{"compound": "TaTe₄ (tantalum tetratelluride)", "space_group": "P4/mcc", "method": "PBE", "remark": "doubtful: it includes the strain energy of another functional's geometry", "formation energy per atom [eV per atom]": -0.23}
{"compound": "hexagonal diamond elemental silicon", "space_group": "P6₃/mmc", "method": "LDA", "remark": "without LO-TO splitting", "highest Γ-point phonon frequency [cm⁻¹]": 508, "experiment": "highest zone-centre phonon = 516 cm⁻¹ (4-layer polytype, powder, Raman at room temperature)"}